Calculated properties

WMoS2Se2 [P-6m2, hexagonal], -1.2% biaxial strain in the (0001) plane by rev-vdW-DF2 -> energy relative to the unstrained structure 4.690 meV/atom, ⟨σ∥⟩ (tension positive) -3.138 GPa
NaLiS2 [P3m1] by WC -> heat of formation -0.96 eV/atom
WMoS4 (tungsten molybdenum sulfide) [Pmma, orthorhombic], at 3 GPa by GFN1-xTB (tight binding) -> calculated band-gap energy 1.45 eV; vs observed: WMoS4 (alloy, P63/mmc) at ambient pressure: band gap = 1.4 eV (photoluminescence at ambient conditions)
AsNbO4 [Pmn21, orthorhombic] by DFT (PBE) -> heat of formation -1.97 eV/atom
Ge3Si [P3m1, trigonal], -0.75% biaxial strain in the (0001) plane by Tersoff (force field) -> energy relative to the unstrained structure 1.510 meV/atom, ⟨σ∥⟩ (tension positive) -1.484 GPa
Sn2Se3Te, 2D form by vdW-DF2 (remark: doubtful) -> work function 5.43 eV
CdZn2Se3 [Cm], Cm order by HSE06@PBE -> calculated band-gap energy 1.66 eV
Co2SnO4 (cobalt tin oxide) [Imma, orthorhombic], on the lattice of Co2RuO4 by HSE03 -> largest single-site spin moment (m_max) 2.576 μB; vs observed: unstrained Co2SnO4 (alloy, Fd-3m): ordered moment = 2.57 μB (for Co, 1.6 K, neutron powder diffraction)
YRe2SiC [Cmcm], +1.5% uniaxial strain along [001] by SevenNet-0 (machine-learned potential) -> energy relative to the unstrained structure 1.305 meV/atom, uniaxial stress σ (positive in tension) 1.728 GPa
InGa3O6 (indium gallium oxide) [Cm, monoclinic], -3% uniaxial strain along [100] by PET-OMat-S+D3(BJ) (machine-learned potential) -> cell volume per atom 11.5 Å³/atom
BaSiO3 [Amm2, orthorhombic], -1% biaxial strain in the (001) plane by MACE-MPA-0 (machine-learned potential) -> energy relative to the unstrained structure 2.131 meV/atom, ⟨σ∥⟩ (tension positive) -2.472 GPa
Si3As3N [P63/m], +3% biaxial strain in the (0001) plane by DFT (r2SCAN) -> a-axis lattice constant 9.533 angstrom, c 3.748 angstrom, volumetric mass density 3.637 g/cm^3, mean nearest-neighbour (NN) spacing 2.026 angstrom, smallest first-neighbour distance of arsenic 2.370 angstrom, maximum distance from As to its first-shell neighbors 2.444 angstrom
Ag-Pd-Ga compound AgPdGa6 [P4/mmm, tetragonal] by DFT (r2SCAN) (remark: doubtful: it includes the strain energy of another functional's geometry) -> heat of formation -0.07 eV/atom
Zn4S2SeTe [P3m1, trigonal] by DFT (PBEsol) -> heat of formation -0.62 eV/atom
Hf2ZrSnO8 (hafnium zirconium tin oxide) [Pm, monoclinic] by SevenNet-l3i5 (machine-learned potential) -> bulk modulus B 140 GPa
AlN [Fm-3m], +2% uniaxial strain along [111], other dimensions held by GW (G0W0@PBE) -> calculated lowest direct band-gap energy E_dir 6.611 eV; vs observed: AlN (F-43m): smallest direct gap = 5.93 eV (film, spectroscopic ellipsometry)
CdHgSe2 (cadmium mercury selenide) [P-4m2, tetragonal] by PBE+D3 -> cell volume per atom 29.2 Å³/atom
RuWCN [P-6m2, hexagonal] by DFT (PBEsol) -> N(E) within ~0.2 eV of EF 0.650 states/eV per atom
Ge2SSe [Amm2, orthorhombic] by DFT-LDA (remark: without LO-TO splitting) -> highest phonon wavenumber at q = 0 (without LO–TO splitting) 286 cm-1
PbCdS2 (lead cadmium sulfide) [Cm, monoclinic] by vdW-DF-cx -> heat of formation -0.63 eV/atom
Ga2ScAlO6 (gallium scandium aluminum oxide) [R-3, rhombohedral] by DFT (PBEsol) -> volumetric mass density 4.971 g/cm^3, mean nearest-neighbour (NN) spacing 1.923 angstrom, a-axis lattice constant 5.112 angstrom, c 13.61 angstrom, Ga-site bond length averaged over the 6 nearest neighbours 2.045 angstrom
B20 CoSi [P213], +2.4% biaxial strain in the (111) plane by PET-OMat-S+D3(BJ) (machine-learned potential) -> cell volume per atom 10.8 Å³/atom
Zr2SSe3, sheet by DFT (PBE) -> calculated lowest direct band-gap energy E_dir 0.976 eV
CoPt3Ni4Si8 (cobalt platinum nickel silicide) [Pm, monoclinic] by DFT (PBEsol) -> Co-site bond length averaged over the 10 nearest neighbours 2.513 angstrom
Sr-Bi compound Sr5Bi3 [P63/mcm, hexagonal], +0.75% uniaxial strain along [1-100] by DFT (PBEsol) -> N(E) within ~0.4 eV of EF 0.329 states/eV per atom, energy relative to the unstrained structure 0.403 meV/atom, uniaxial stress σ (positive in tension) 0.482 GPa
L12 AgAu3, +1% biaxial strain in the (001) plane by DFT (PBEsol) -> N(E) within ~0.2 eV of EF 0.259 states/eV per atom, ⟨vF⟩ 10.02 10⁵ m/s, energy relative to the unstrained structure 1.316 meV/atom, ⟨σ∥⟩ (tension positive) 1.152 GPa
Ni-Cu-Ru compound NiCu2Ru [P4/mmm, tetragonal] by DFT (PBEsol) -> N(E) within ~0.2 eV of EF 1.473 states/eV per atom, spin polarization P close to the Fermi level -43.08 %, largest single-site spin moment (m_max) 0.722 μB
CoTiF6 (cobalt titanium fluoride) [Fm-3m, cubic] by DFT (PBEsol) (remark: not the ground state) -> cell volume per atom 14.3 Å³/atom
Ba2Zr6BCl17 [I4/m, tetragonal], +2.4% biaxial strain in the (110) plane by PET-MAD-S 1.6 (machine-learned potential) -> cell volume per atom 26.9 Å³/atom; vs observed: unstrained Ba2Zr6BCl17 (I4/m): volume = 25.01 Å³/atom (diffraction)
ScAlN2 (scandium aluminum nitride) [C2/m, monoclinic] by DFT-LDA -> cell volume per atom 9.6 Å³/atom
YNiC2 (yttrium nickel carbide) [Amm2, orthorhombic] by DFT (r2SCAN) (remark: doubtful: it includes the strain energy of another functional's geometry) -> heat of formation -0.50 eV/atom
KYF4 (potassium yttrium fluoride) [R-3m, rhombohedral], -3.6% uniaxial strain along [11-20] by PBE0@PBE -> calculated lowest direct band-gap energy E_dir 10.27 eV